Compound, Space group, System, Functional, Remark, Volume per atom [Å3/atom], expt.
Zn3PAs, Cmme, P = 8 GPa, DFT (r2SCAN), -, 17.4, -
Hg4SeTe3, R3m, -, AM05, -, 33.6, -
Zr2GeSiO8, R3m, P = 3 GPa, rigid-ion Morse (force field), -, 24.8, -
NaLiBi2O6, R3, -, DFT-PBEsol, -, 13.5, -
cubic SrTiO3, Pm-3m, -, revTPSS, -, 12.1, volume 11.91 Å³/atom (diffraction)
SrCaMoWO8, I-4, +1% equibiaxial strain in (001), DFT-PBE, -, 14.6, -
In2Ga3AlN6, Pm, +1.5% equibiaxial strain in (001), GFN1-xTB (tight binding), -, 14.5, -
HfWO4, P4/mmm, -, DFT-PBE, -, 10.5, -
Ba2LaRuO6, P-1, "ε_[100] = -1%, uniaxial", SevenNet-0 (machine-learned potential), -, 16.1, unstrained Ba2LaRuO6 (P-1): volume 15.59 Å³/atom (diffraction)
B2 AuMg, Pm-3m, -, SCAN, -, 16.8, volume 17.31 Å³/atom (diffraction)
Nb5MoC3N3, P3m1, +1.5% equibiaxial strain in (0001), DFT-PBE, -, 11.1, -
MgSnO2, P4mm, at 2 GPa, PBE+D3, -, 16.3, -
Na3V6N11, P4bm, +2.4% biaxial strain in the (100) plane, DFT-PBEsol, -, 14.2, -
rock-salt ScS, Fm-3m, -, DFT-PBE, -, 17.8, volume 17.23 Å³/atom (diffraction)
OsAgS3, R3c, -2% equibiaxial strain in (0001), DFT-PBE, -, 18.1, -
Li2RuAl, F-43m, -, DFT (r2SCAN), -, 13.3, -
rocksalt chromium mononitride, Fm-3m, -, DFT-PBE, not the ground state; doubtful, 8.9, volume 8.92 Å³/atom (diffraction)
GaAlAs2, P3m1, -1.5% biaxial strain in the (0001) plane, DFT-PBEsol, -, 22.5, -
CuIn, P4/mmm, -, DFT (r2SCAN), -, 17.1, -
SnCdZn2O4, P1, -, SevenNet-l3i5 (machine-learned potential), -, 14.9, -
SnGeSi, Pmm2, -, SCAN, -, 25.5, -
CaNi4O6, Cmcm, -, PBE+U, -, 10.2, -
platinum diselenide (PtSe2), Pa-3, P = 3 GPa, DFT-PBE, -, 19.6, PtSe2 (P-3m1) at ambient pressure: volume 20.18 Å³/atom (diffraction)
Rb2AuCuO4, Amm2, -, LDA+U, -, 19.1, -